Calculated properties

[r2SCAN] La14InAl (space group P4/mmm), neutral In interstitial, 32-atom cell, from the pure elements: formation enthalpy = -0.42 eV
[PBEsol] CdTe (cadmium telluride) (space group No. 62), (0 0 1) face, 7.7 Å thick film (remark: doubtful: the cells may differ in a second way, such as a distortion that only some of them made, so their differences needn't come from the stated change): electron affinity (EA) = 3.98 eV; vs lab value: CdTe (F-43m): electron affinity = 4.28 eV
[vdW-DF-cx] α-tin: electronic density of states near the Fermi level (within about 0.4 eV) = 0.092 states/eV per atom
[r2SCAN] AuCu2InS4 (space group No. 121), point defect V_Cu^{0}, 32-atom supercell, elemental reference states: formation enthalpy = 1.70 eV
[HSE06] Sc4TiO4Se4 (space group C2/m), (100) surface, 13.1 Å film (remark: doubtful): electron affinity (EA) = 3.84 eV
[PET-OMat-S (machine-learned potential)] UPtIn (space group No. 189), (10-10) face, 6.3 Å thick film: γ_surf = 1.22 J m-2
[HSE06] Hf3In4 (space group No. 127): electronic density of states near the Fermi level (within about 0.4 eV) = 0.501 states/eV per atom
[MACE-MPA-0 (machine-learned potential)] Sc3Zn4Sn2 (space group P-62m): V/N = 19.5 Å3/atom